Crystal	Symmetry	Case	Theory	Remark	Calculated smallest direct gap [eV]	expt.
In$_3$Ga$_2$AlP$_6$	C2	-	AM05	-	1.255	-
Li2TaNbO6	R3	+2.4% biaxial strain in the (0001) plane	HSE06@PBE	-	5.507	-
InScS$_3$	P6$_3$/mmc	-	LDA	-	1.032	-
ordered Sc$_{0.5}$In$_{0.5}$N	P4/mmm	-	GW (G₀W₀@PBE)	-	1.179	-
NbOCl3	P42/mnm	-3.6% biaxial strain in the (001) plane, other dimensions held	PBE0	-	4.459	-
Ge3SiO8	R-3	-2% biaxial strain in the (10-10) plane	HSE06@PBE	-	3.862	-
ordered Sn$_{0.5}$Ge$_{0.5}$O$_2$	I4$_1$/a	-	PBEsol	-	0.891	-
alpha-quartz-type BPO$_4$	-	-	r2SCAN	-	8.055	-
Lu$_2$O$_3$	P-4m2	-	WC	-	1.093	Lu2O3 (Ia-3): band gap 5.5 eV (optical edge)
ordered In$_{0.5}$Al$_{0.5}$GaO$_3$	R3	-	HSE06	-	4.665	-
wurtzite InN	P63mc	+0.75% shear strain between [11-20] and [0001]	r²SCAN+D3(BJ)	doubtful: the gap is so narrow that the bands may be crossed or inverted	0.087	unstrained InN (P63mc): band gap 0.7 eV (300 K, direct)
ordered PtS$_{0.5}$Se$_{1.5}$	-	free-standing 2D crystal, biaxially strained in plane by -1%	LDA	-	1.614	-